| Crystal | Symmetry | Theory | Result | experiment |
|---|---|---|---|---|
| beta-LuBO3 | - | r²SCAN | lattice thermal conductivity along a at 300 K by the Boltzmann equation in r2SCAN 8.59 W/(m K); lattice thermal conductivity along b at 300 K by the Boltzmann equation in r2SCAN 8.59 W/(m K); lattice thermal conductivity along c at 300 K by the Boltzmann equation in r2SCAN 9.43 W/(m K); free path beyond which half of the heat is carried at 300 K by the Boltzmann equation in r2SCAN 51.4 nm; mean lattice thermal conductivity with one isotope of each element at 300 K by the Boltzmann equation in r2SCAN 9.00 W/(m K); share of the heat-carrying phonons' scattering that is by four-phonon collisions at 300 K by the Boltzmann equation in r2SCAN 4.9 % | - |
| tetragonal AgIn5Se8 | P-42m | HSE | calculated least direct gap 1.25 eV; calculated band gap with spin-orbit coupling 1.17 eV | band gap = 1.1 eV (polycrystal, UV-vis absorption edge) |